Compound  Space group  Case  Method  Remark  Result  expt.
NaLi₈NSe₃  Pm-3m, no. 221  -  DFT-r2SCAN  -  density 2.81 g/cm³; energy above competing phases 16 meV/atom; cohesive energy 3.10 eV/atom  -
Mg2NbN3  C2/c  -  G0W0@r²SCAN (with r²SCAN's spin-orbit coupling added)  -  calculated least direct gap by G0W0 with spin-orbit coupling 3.23 eV; calculated excess of the least direct gap over the band gap by G0W0 with spin-orbit coupling 0.66 eV  -
Pb₃TiO₅  P2₁, no. 4  -  DFT-HSE06  -  calculated band gap 3.51 eV  -
NaAg₃O₂  Ibam, no. 72  -  the RPA on the volume (on PBEsol's orbitals)  -  volume by the RPA 16.01 Å³ per atom  volume 16.00 Å³/atom (diffraction)
Hf₂Ta₂Al₃  P6/mmm, no. 191  -  DFT-r2SCAN  -  net moment 0.00 μB per atom  -
Sr2ZnMoO6  I4/m  -  DFT-r2SCAN  -  volume 12.4 Å³ per atom  volume 12.46 Å³/atom (diffraction)
BaHf(BO₃)₂  R-3c, no. 167  (0001) surface  DFT-r2SCAN  may be polar  surface energy 1.80 J/m²  -
MgSn2O5  Cmcm  -  G0W0 with the Bethe-Salpeter equation (from r²SCAN)  -  energy of the lowest direct exciton by G0W0 and the Bethe-Salpeter equation 4.22 eV; calculated binding energy of the exciton that the optical gap counts 0.33 eV  -
TiSnSb  Fddd, no. 70  (111) surface  DFT-PBEsol  -  surface energy 1.12 J/m²  -
ZnBeTe₂  I-42d, no. 122  -  GW (G0W0@HSE06)  -  calculated band gap 3.32 eV  -
NdOsCl  P-3m1, no. 164  -  vdW-DF-cx  4f moments left out  net moment 0.00 μB per atom  -
Sr3Ti2O6  I4/mmm  -  PBEsol+DMFT at 600 K, paramagnetic  -  mass enhancement by DMFT 1.35; electronic heat capacity coefficient γ by DMFT, per formula unit 12.8 mJ/(mol K²); instantaneous local moment by DMFT 1.315 μB; lasting local moment by DMFT 0.22 μB; paramagnet's gap by DMFT 0.0 eV  -
Zn₂SiTe₄  I-42m, no. 121  -  the RPA on the volume (on r²SCAN's orbitals)  -  volume by the RPA 30.06 Å³ per atom  -
AlPSe4  I222  -  DFT-HSE06  -  energy of formation -0.50 eV per atom  -
CaAuSb  P6₃mc, no. 186  (10-13) surface  DFT-r2SCAN  -  surface energy 0.73 J/m²  -
Ba₃LaH₈  Pm-3m, no. 221  -  DFT-r2SCAN  -  net moment 0.00 μB per atom  -